First-principles data

r2SCAN+U+rVV10 predicts that MnTaF$_{8}$ (space group C2, no. 5) has a theoretical E$_{g}$ of 2.8 eV.

PBE gives VS (vanadium monosulfide) (space group P-6m2, no. 187) a theoretical E$_{g}$ of 0.0 eV.

DD-r2SCANH predicts that cristobalite-type boron phosphate (space group I-4, no. 82) has a theoretical E$_{g}$ of 12.1 eV.

HSE06 predicts that Lu$_{2}$BiO$_{3}$F$_{3}$ (space group Cm, no. 8) has a theoretical E$_{g}$ of 5.0 eV.

HSE06 gives LiMgTaO$_{4}$ (space group Cmcm, no. 63) a theoretical E$_{g}$ of 5.8 eV.

HSE06 predicts that Li$_{5}$TlO$_{4}$ (space group Pmmn, no. 59) has a theoretical E$_{g}$ of 3.1 eV.

Measurements on AuAl2 (Fm-3m) find a band gap of 0 eV (a metal, no gap). r2SCAN gives AuAl$_{2}$ (purple plague) (space group I4/mcm, no. 140) a theoretical E$_{g}$ of 0.0 eV.

r2SCAN gives Sr6N3ICl2 (space group P-3m1) a theoretical E$_{g}$ of 2.2 eV.

r2SCAN predicts that La2CuAuGa4 (space group Amm2) has a theoretical E$_{g}$ of 0.0 eV.

In the lab, BaAg2GeSe4 (I222) shows a band gap of 1.57 eV (298 K, diffuse reflectance). HSE06 predicts that BaAg$_{2}$GeSe$_{4}$ (space group I222, no. 23) has a theoretical E$_{g}$ of 0.9 eV.

r2SCAN gives Ag$_{3}$CrO$_{4}$Cl (space group P4/nmm, no. 129) a theoretical E$_{g}$ of 1.3 eV.

r2SCAN+rVV10 predicts that Cs$_{2}$HfTe$_{3}$ (space group C2/c, no. 15) has a theoretical E$_{g}$ of 1.2 eV.